Simulation summary

CuAu-ordered copper indium disulfide (P-4m2) / r2SCAN+rVV10 / ΔHf: -0.63 eV atom⁻¹ [observed: CuInS2 (I-42d): formation enthalpy = -221.7 kJ/mol]
VLiO2F (Cc) / r2SCAN+rVV10 / ΔHf: -2.79 eV atom⁻¹
MnCrTi2O6 (P1) / r2SCAN+U / ΔHf: -2.77 eV atom⁻¹
Rb2NaScF6 (Fm-3m) / HSE / ΔHf: -3.46 eV atom⁻¹
MgCs2GeF6 (Fm-3m) / r2SCAN+rVV10 / ΔHf: -3.02 eV atom⁻¹
RbH3S2 (Cmc21) / r2SCAN+D3 / ΔHf: -0.54 eV atom⁻¹
In2Co (Fddd), spin polarisation off / GGA-PBE / ΔHf: 0.03 eV atom⁻¹
Sr(OH)Cl·H2O (Cm) / r²SCAN / ΔHf: -1.77 eV atom⁻¹
Mn2MgSr2P2O2 (R-3m) / r²SCAN / ΔHf: -1.62 eV atom⁻¹
Tc2OsCrSr4O12 (P4/m) / r2SCAN+U / ΔHf: -2.49 eV atom⁻¹
sodium metaantimonite (NaSbO2) (I-4) / GGA-PBE / ΔHf: -1.39 eV atom⁻¹
InTl2NaF6 (Fm-3m) / HSE / ΔHf: -2.40 eV atom⁻¹